Q: What does DFT-r2SCAN give for copper (space group Fm-3m)?
A: The volume is 11.5 Å³ per atom.
In experiments on it, the volume is 11.81 Å³/atom (diffraction).

Q: What does rev-vdW-DF2 give for Sc<sub>2</sub>SeTe<sub>2</sub> (space group R-3m)?
A: The lattice constant a is 3.975 Å, the lattice constant c is 29.55 Å, the density is 5.224 g/cm³, the mean distance to the nearest neighbour is 2.828 Å and the mean spacing of the layers is 9.850 Å.

Q: What does DFT-PBE give for the (001) surface of α-MoSi2 (space group I4/mmm) (11.7 Å film)?
A: The density of states within about 0.2 eV of the Fermi level is 0.326 states/eV per atom.

Task: estimate the DFT-PBEsol result for silicon at a substitutional site in rhombohedral antimony (space group R-3m) (site fraction 1/32) (remark: doubtful: it includes the strain energy of another functional's geometry).
Answer: substitution energy 0.58 eV

Q: What does PET-OMat-S (machine-learned potential) give for TaNbC2 (space group C2/m)?
A: The volume is 11.3 Å³ per atom.

Q: What does DFT-HSE06 give for the Al<sub>2</sub>InScN<sub>4</sub>(11-20) surface (space group P3m1) (t<sub>film</sub> = 6.6 Å)?
A: The electron affinity is 2.85 eV.

Q: What does DFT-PBE give for a neutral B interstitial in TiZrN2 (space group P4/mmm) (32-atom cell)?
A: The density of states within about 0.4 eV of the Fermi level is 0.370 states/eV per atom.

Q: What does DFT-PBEsol give for a germanium-for-aluminum substitution in zinc blende aluminum phosphide (space group F-43m) (site fraction 1/16)?
A: The lattice constant a is 5.468 Å, the mean distance from the doped site to its 4 nearest neighbours is 2.381 Å and the change in volume per atom is -0.195 %.

Q: What does WC give for a 2D form of boron nitride (space group Fmm2) (1L)?
A: The electron affinity is 1.42 eV.
Measurements on BN (cubic, F-43m) find an electron affinity of -0.3 eV.

Task: estimate the DFT-PBEsol result for β-diniobium nitride.
Answer: volume 13.1 Å³ per atom

Task: estimate the DFT-PBE result for TiTa<sub>2</sub>C<sub>3</sub> (space group Immm) (remark: doubtful: it includes the strain energy of another functional's geometry).
Answer: formation energy -0.78 eV per atom

Task: estimate the DFT-PBEsol result for the (001) surface of rock-salt CaS (space group Fm-3m) (14.1 Å film).
Answer: mean distance to the nearest neighbour 2.794 Å, distance between the film's outermost nuclei 11.34 Å and shortest distance between two atoms 2.758 Å

Q: What does rev-vdW-DF2 give for a germanium-for-aluminum substitution in AlB<sub>3</sub>N<sub>4</sub> (space group Pm) (site fraction 1/4)?
A: The substitution energy is 4.09 eV.

Q: What does DFT-r2SCAN give for Pb<sub>2</sub>SrCs<sub>3</sub>Cl<sub>9</sub> (space group P-3m1)?
A: The volume is 36.6 Å³ per atom.

Q: What does DFT-PBEsol give for the Co<sub>2</sub>AsSb(010) surface (space group Cm) (t<sub>film</sub> = 16.4 Å)?
A: The surface energy is 1.40 J/m².

Q: What does DFT-PBEsol give for a hafnium-for-lutetium substitution in half-Heusler NiLuSb (space group F-43m) (site fraction 1/8)?
A: The substitution energy is 0.69 eV.

Task: estimate the DFT-PBEsol result for SnSi<sub>5</sub> (space group P-3m1).
Answer: lattice constant a 3.945 Å and lattice constant c 19.67 Å

Task: estimate the PET-OMat-S (machine-learned potential) result for Cd<sub>2</sub>Mg<sub>4</sub>P<sub>2</sub>ICl<sub>5</sub> (space group I4/mmm).
Answer: formation energy -1.12 eV per atom

Task: estimate the GFN1-xTB (tight binding) result for W<sub>3</sub>TaSe<sub>8</sub> (space group P-6m2).
Answer: density of states within about 0.4 eV of the Fermi level 0.287 states/eV per atom

Task: estimate the HSE06@PBE result for a 2D form of indium(I) bromide (space group Cmcm) (2-layer-thick film).
Answer: electron affinity 2.83 eV

Task: estimate the DFT-PBE result for zircon-type hafnium silicate (remark: doubtful: it includes the strain energy of another functional's geometry).
Answer: formation energy -3.09 eV per atom
Measurements on it find a formation enthalpy of -2050.6 kJ/mol (hafnon (zircon structure), 298 K, drop solution calorimetry).

Q: What does DFT-PBE give for the neutral oxygen self-interstitial in lithium orthotitanate (space group Cmcm) (36-site supercell)?
A: The largest shift of a host atom is 0.739 Å.

Task: estimate the DFT (LDA) result for CaZrO3 (space group P3m1).
Answer: shear modulus (Hill average) 48.30 GPa, Young's modulus (Hill average) 131.5 GPa, elastic constant C11 266.1 GPa, elastic constant C12 182.2 GPa and elastic constant C13 103.2 GPa
In the lab, CaZrO3 (Pnma) shows a Young's modulus of 180 GPa (ceramic).

Q: What does RPBE give for the (11-20) surface of α-GeTe (space group R3m) (6.3 Å film)?
A: The electron affinity is 4.17 eV.
In experiments on GeTe (R3m), the electron affinity is 4.2 eV (2e+20 carriers per cm³, from Al-Al2O3-GeTe junction, tunnelling).